{"formula": "B20 CoSi", "sg": "P213", "case": "(001) surface, 8.9 Å film", "xc": "rVV10", "remark": "doubtful: it includes the strain energy of another functional's geometry", "specific surface energy [J/m²]": 2.0}
{"formula": "monoclinic Pb₇S₆Se", "sg": "C2/m", "xc": "DFT-PBE", "unit-cell edge length a [angstrom]": 18.61, "b [angstrom]": 4.270, "c-axis length [angstrom]": 10.46}
{"formula": "monoclinic In₂SnSiO₇", "sg": "Cm", "case": "(010)-oriented surface, 4.4 Å film", "xc": "DFT-PBEsol", "calculated electronic band gap [eV]": 1.7}
{"formula": "otavite (CdCO₃)", "xc": "PBEsol+D3(BJ)", "mean atomic volume [Å³/atom]": 11, "experiment": "volume 11.39 Å³/atom (diffraction)"}
{"formula": "B19 MoIr", "sg": "Pmma", "case": "(100) surface, 8.9 Å film", "xc": "r2SCAN+rVV10", "DOS near E_F (about ±0.2 eV) [states/eV per atom]": 0.837}
{"formula": "orthorhombic ordered Sn₀.₃₇₅Si₀.₆₂₅", "sg": "Cmm2", "xc": "DFT (r2SCAN)", "unit-cell edge length a [angstrom]": 8.216, "b [angstrom]": 8.296, "c-axis length [angstrom]": 5.894}
{"formula": "monoclinic W₃MoSe₆Te₂", "sg": "Pm", "xc": "HSE06@PBE", "calculated electronic band gap [eV]": 1.2}
{"formula": "Al2NP", "sg": "R3m", "xc": "MACE-MPA-0 (machine-learned potential)", "mean atomic volume [Å³/atom]": 15}
{"formula": "trigonal Nb₂W₂Se₅Te₃", "sg": "P3m1", "xc": "rev-vdW-DF2", "unit-cell edge length a [angstrom]": 3.462, "c-axis length [angstrom]": 26.58}
{"formula": "monoclinic YLuO₃", "sg": "C2/m", "xc": "DFT (r2SCAN)", "mass density [g/cm3]": 7.901, "mean nearest-neighbour distance [angstrom]": 2.225, "unit-cell edge length a [angstrom]": 13.17, "b [angstrom]": 3.615, "c-axis length [angstrom]": 6.251, "β (conventional cell) [°]": 118.2}
{"formula": "rhombohedral SrHfCO", "sg": "R3m", "case": "(11-20)-oriented surface, 5.2 Å film", "xc": "DFT-PBE", "specific surface energy [J/m²]": 1.6}
{"formula": "tetragonal ordered Mg₂Si₀.₅Ge₀.₅", "sg": "P4/mmm", "xc": "WC", "G_Hill [GPa]": 47.31, "E_VRH [GPa]": 111.5, "formation energy referenced to the Fm-3m phases of Mg₂Ge and Mg₂Si [meV/atom]": 0.071, "Poisson's ratio from the Hill-averaged bulk and shear moduli": 0.178, "v_L (polycrystal) [km/s]": 6.896, "aggregate shear-wave velocity V_S [km/s]": 4.317}